{"formula": "KRbSn2O3", "sg": "R-3m", "case": "-0.8% biaxial strain in the (0001) plane", "xc": "PET-MAD-S 1.6 (machine-learned potential)", "energy relative to the unstrained cell [meV/atom]": 0.926, "mean in-plane stress, positive in tension [GPa]": -0.837}
{"formula": "FeCo3PdNi3", "sg": "P-4m2", "xc": "EAM (force field)", "lowest optical phonon at the zone centre (negative if imaginary) [cm⁻¹]": 126.5}
{"formula": "B2 CoAl", "xc": "revPBE", "density of states within about 0.2 eV of the Fermi level [states/eV per atom]": 0.442}
{"formula": "NiSiN2", "sg": "P3m1", "case": "+4.5% shear strain between [11-20] and [0001]", "xc": "PBEsol", "calculated band gap [eV]": 0.00}
{"formula": "WReO6", "sg": "P4/mmm", "xc": "MACE-MPA-0 (machine-learned potential)", "shear modulus (Hill average) [GPa]": 115.7, "Young's modulus (Hill average) [GPa]": 293.1, "elastic constant C11 [GPa]": 359.8, "elastic constant C12 [GPa]": 237.9, "elastic constant C13 [GPa]": 32.30, "elastic constant C33 [GPa]": 561.0}
{"formula": "RbK5Br6", "sg": "C2/m", "case": "same cell size and shape as RbK5Cl6", "xc": "PBE+D3(BJ)", "calculated smallest direct gap [eV]": 4.953}
{"formula": "ZrI4", "sg": "P-43m", "case": "-1% biaxial strain in the (001) plane", "xc": "mBJ", "remark": "doubtful", "mean electron mass [m_e]": 2.12}
{"formula": "ZrSi5C6", "sg": "R3", "xc": "PET-OMAD-S (machine-learned potential)", "lowest optical phonon at the zone centre (negative if imaginary) [cm⁻¹]": 146.9}
{"formula": "ordered In0.5Al0.25Ga0.25As0.25Sb0.75", "sg": "Amm2", "case": "shear strain of +1.8% between the [001] and [010] directions", "xc": "r2SCAN+D3(BJ)", "calculated band gap [eV]": 0.00}
{"formula": "Sr2ZrNbO6", "sg": "P4/mmm", "xc": "MACE-MPA-0 (machine-learned potential)", "volume [Å³/atom]": 14.2}
{"formula": "wurtzite InP", "sg": "P63mc", "experiment": "InP (P63mc): a = 4.142, c = 6.801 Å (nanostructure, X-ray diffraction); InP (zincblende, F-43m): density 4.78 g/cm³", "xc": "r2SCAN", "lattice constant a [Å]": 4.167, "lattice constant c [Å]": 6.841, "density [g/cm³]": 4.706, "mean distance to the nearest neighbour [Å]": 2.554}
{"formula": "RuCoSi2", "sg": "P4/mmm", "case": "(001) in-plane biaxial strain of +3%", "xc": "PBEsol", "density of states within about 0.2 eV of the Fermi level [states/eV per atom]": 0.480, "mean in-plane stress, positive in tension [GPa]": 13.48}
{"formula": "Fe2Co3Pt7Ni2", "sg": "P4mm", "xc": "EAM (force field)", "elastic constant C44 [GPa]": 91.20, "Poisson's ratio (Hill average)": 0.375, "longitudinal speed of sound in a polycrystal [km/s]": 4.291, "transverse speed of sound in a polycrystal [km/s]": 1.918, "elastic Debye temperature [K]": 275.6}
{"formula": "Al3Zn", "sg": "Pm-3m", "xc": "PBE", "volume [Å³/atom]": 16.2}
{"formula": "Ta5MoC3N3", "sg": "P3m1", "case": "+1% [11-20] uniaxial strain", "xc": "PBEsol", "mean transverse strain [%]": -0.229}
{"formula": "B2 ScPt", "xc": "RPBE", "bulk modulus [GPa]": 128}